Co4Zn3Sn [I4/mmm] was studied in LDA, where its density of states N(E) averaged over approximately E$_F$ ± 0.2 eV equals 0.634 states/eV per atom, its G$_H$ equals 87.78 GPa, its Young's modulus (Voigt–Reuss–Hill average) equals 229.9 GPa, its second-order elastic constant C$_{11}$ equals 351.2 GPa, its second-order elastic constant C$_{12}$ equals 81.64 GPa and its second-order elastic constant C$_{13}$ equals 168.6 GPa.
B2 TaRu [Pm-3m] was studied in OFR2, where its density of states N(E) averaged over approximately E$_F$ ± 0.2 eV equals 1.550 states/eV per atom and its mean magnitude of the group velocity on the Fermi surface equals 3.288 10⁵ m/s.
ScTi3P2 [I4mm] was studied in MS-PBEl, where its density of states N(E) averaged over approximately E$_F$ ± 0.2 eV equals 0.762 states/eV per atom.
FePdS$_2$ [P$\bar{6}$m2] (uniaxial strain ε = -3% along [0001]) was studied in LDA, where its density of states N(E) averaged over approximately E$_F$ ± 0.2 eV equals 0.789 states/eV per atom, its mean magnitude of the group velocity on the Fermi surface equals 3.074 10⁵ m/s, its maximum local spin moment equals 0.000 μB, its energy difference ΔE with respect to the unstrained lattice equals 18.98 meV atom⁻¹ and its σ$_{uniaxial}$ (tensile > 0) equals -14.76 GPa.
Within rVV10, 2H-NbSe2 [P63/mmc] (+2% uniaxial strain along [11-20]) is found to have a density of states N(E) averaged over approximately E$_F$ ± 0.2 eV of 1.020 states/eV per atom, an energy difference ΔE with respect to the unstrained lattice of 2.943 meV atom⁻¹ and a σ$_{uniaxial}$ (tensile > 0) of 2.059 GPa.
ZnGa$_6$Al [P4/mmm] (under 10 GPa pressure) was studied in LDA, where its density of states N(E) averaged over approximately E$_F$ ± 0.2 eV equals 0.362 states/eV per atom.
Ta2W3Ti2 [R-3m] was studied in SCAN, where its density of states N(E) averaged over approximately E$_F$ ± 0.2 eV equals 1.071 states/eV per atom.
Within mTASK, Cd3SbI3 [Pm-3m] is found to have a density of states N(E) averaged over approximately E$_F$ ± 0.2 eV of 0.168 states/eV per atom.
Within HSE06, CsNaMgPb [Ama2] (uniaxial strain ε = -0.75% along [001]) (remark: doubtful: the average over energy may be far from the value at the Fermi level itself, and can even change the other way) is found to have a density of states N(E) averaged over approximately E$_F$ ± 0.2 eV of 0.194 states/eV per atom.
Zr2Si [I4/mcm] (+0.75% uniaxial strain along [001]) was studied in optB88-vdW, where its density of states N(E) averaged over approximately E$_F$ ± 0.2 eV equals 0.565 states/eV per atom.
TiPt$_2$CoGe$_2$ [P$\bar{6}$m2] (under 6 GPa pressure) was studied in r²SCAN, where its density of states N(E) averaged over approximately E$_F$ ± 0.2 eV equals 0.615 states/eV per atom, its DOS spin polarization near E$_F$ equals -14.37 % and its maximum local spin moment equals 1.555 μB.
Within SOGGA, Ti$_3$V$_2$N$_4$ [C2/m] (under 16 GPa pressure) is found to have a density of states N(E) averaged over approximately E$_F$ ± 0.2 eV of 0.257 states/eV per atom.
Within LDA, TiGa$_7$ [Fm$\bar{3}$m] (+1% biaxial (001) strain at constant perpendicular cell length) is found to have a density of states N(E) averaged over approximately E$_F$ ± 0.2 eV of 0.552 states/eV per atom.
Mg$_6$LaSc [P4/mmm] was studied in WC, where its density of states N(E) averaged over approximately E$_F$ ± 0.2 eV equals 0.562 states/eV per atom.
Within LDA, HfV$_2$SiC$_4$ [P3m1] (under 4 GPa pressure) is found to have a density of states N(E) averaged over approximately E$_F$ ± 0.2 eV of 0.667 states/eV per atom.
L12 Fe3Pt [Pm-3m] was studied in LDA, where its density of states N(E) averaged over approximately E$_F$ ± 0.2 eV equals 1.306 states/eV per atom, its mean magnitude of the group velocity on the Fermi surface equals 2.890 10⁵ m/s, its DOS spin polarization near E$_F$ equals -35.38 % and its maximum local spin moment equals 2.604 μB. In experiments on it, the ordered moment is 2.7 μB (Cu3Au type, for Fe, 4.2 K, atomically ordered).
Within HSE06, gupeiite (Fe$_3$Si) (uniaxial strain ε = +2.4% along [001]) is found to have a density of states N(E) averaged over approximately E$_F$ ± 0.2 eV of 0.507 states/eV per atom, a DOS spin polarization near E$_F$ of -53.60 % and a maximum local spin moment of 2.892 μB. In experiments on unstrained Fe3Si (DO3 ordered, Fm-3m), the ordered moment is 1.35 μB (for Fe, polarized neutron diffraction).
RuPt [P4/mmm] was studied in vdW-DF-C09, where its density of states N(E) averaged over approximately E$_F$ ± 0.2 eV equals 1.363 states/eV per atom and its mean magnitude of the group velocity on the Fermi surface equals 4.771 10⁵ m/s.
CoFePtNi [P4mm] was studied in WC, where its density of states N(E) averaged over approximately E$_F$ ± 0.2 eV equals 1.013 states/eV per atom, its mean magnitude of the group velocity on the Fermi surface equals 2.347 10⁵ m/s, its DOS spin polarization near E$_F$ equals -69.86 % and its maximum local spin moment equals 3.010 μB.
Pd$_4$Ag$_5$ [Immm] (ε$_{biax}$ = +3% in the (100) plane) was studied in rMS-RPBEl, where its density of states N(E) averaged over approximately E$_F$ ± 0.2 eV equals 0.511 states/eV per atom.
HgGaSe$_2$ [I4/mcm] was studied in LDA, where its density of states N(E) averaged over approximately E$_F$ ± 0.2 eV equals 0.437 states/eV per atom.
Within r2SCAN+rVV10, HfWSeTe$_3$ [Pm] is found to have a density of states N(E) averaged over approximately E$_F$ ± 0.2 eV of 0.538 states/eV per atom, a G$_H$ of 23.64 GPa, a Young's modulus (Voigt–Reuss–Hill average) of 57.39 GPa and a Voigt-Reuss-Hill Poisson ratio ν$_{VRH}$ of 0.214.
MnNi3 [P63/mmc] was studied in AM05, where its density of states N(E) averaged over approximately E$_F$ ± 0.2 eV equals 1.400 states/eV per atom, its DOS spin polarization near E$_F$ equals 7.55 % and its maximum local spin moment equals 2.889 μB. In experiments on MnNi3 (alloy, Pm-3m), the ordered moment is 3.2 μB (for Mn, Neutron diffraction).
Within GGA-PBEsol, CrFe3 [Pmmn] is found to have a density of states N(E) averaged over approximately E$_F$ ± 0.2 eV of 1.313 states/eV per atom, a G$_H$ of 172.3 GPa, a Young's modulus (Voigt–Reuss–Hill average) of 436.5 GPa, a Voigt-Reuss-Hill Poisson ratio ν$_{VRH}$ of 0.266, a longitudinal acoustic velocity (polycrystalline average) of 7.764 km s⁻¹ and an isotropic aggregate V$_S$ of 4.381 km s⁻¹.